First-principles data

Experiment gives NaScO2 (R-3m) a volume of 11.77 Å³/atom (diffraction). Within DFT-PBEsol, NaScO2 [P63/mmc] is found to have an atomic volume of 11.7 Å³ per atom.
SnSiTe3 [P-31m, No. 162] (+1.5% biaxial strain in the (0001) plane) was studied in rev-vdW-DF2, where its atomic volume equals 31.7 Å³ per atom.
Np2Te5 [P42/nmc] was studied in rVV10 (remark: doubtful: the k-mesh, or the interpolation on it, may be too coarse), where its max. atomic spin moment m_s equals 3.412 μ_B.
Eu2PBr [R-3m, No. 166] (+2% uniaxial strain along [11-20], other dimensions held) was studied in DFT-r2SCAN (remark: doubtful: the average over energy may be far from the value at the Fermi level itself, and can even change the other way), where its density of states within about 0.2 eV of the Fermi energy equals 1.960 states/eV per atom.
TaCu3 [P63/mmc] was studied in DFT-PBEsol, where its density of states within about 0.2 eV of the Fermi energy equals 0.801 states/eV per atom.
Sc3PtMn2 [P4/mmm, No. 123] was studied in MACE-MPA-0 (machine-learned potential), where its lowest optical phonon frequency at Γ (imaginary shown as negative) equals 80.86 1/cm.
Pd3S [Cmcm, No. 63] (+3% uniaxial strain along [100]) was studied in DFT-HSE06, where its atomic volume equals 15.6 Å³ per atom.
Within DFT-PBEsol, Rb2K2AgAuP2 [Pm, No. 6] (-0.75% biaxial strain in the (010) plane) is found to have an atomic volume of 28.6 Å³ per atom.
Y2Zn2In [P4/mbm] (on the lattice of Y2Au2In) was studied in DFT-HSE06, where its density of states within about 0.2 eV of the Fermi energy equals 0.460 states/eV per atom.
Pd3Se4 [Fd-3m, No. 227] was studied in PET-OMat-S (machine-learned potential), where its atomic volume equals 21.4 Å³ per atom.
Within r2SCAN+rVV10, C26H8Br2F14N2O4 [P-1, No. 2] (remark: doubtful) is found to have an electron effective mass of 2.18 m_e.
Within WC, SrCd2N2 [P-3m1, No. 164] is found to have a bulk modulus B of 102 GPa.
CrPt4Ni3 [I4/mmm, No. 139] (-3.6% uniaxial strain along [001]) was studied in DFT-PBEsol, where its mean transverse normal strain equals 1.326 %.
CF5NS2 [P-1, No. 2] (-1% biaxial strain in the (100) plane) was studied in HSE06+D3, where its calculated VBM–CBM gap equals 4.76 eV.
Within DFT (LDA), SiS2 [Pa-3, No. 205] is found to have a structural energy difference relative to the P6322 form of 55.80 meV per atom.
Within DFT-PBEsol, Mn2SiGe [P2_1, No. 4] (+0.8% biaxial strain in the (001) plane) is found to have a lattice constant a of 4.592 Å, a lattice constant b of 4.590 Å, a unit-cell parameter c of 4.536 Å, a theoretical density of 7.315 g/cm^3, a mean nearest-neighbour distance of 2.311 Å and a distance from germanium to the closest atom in its first coordination shell of 2.337 Å.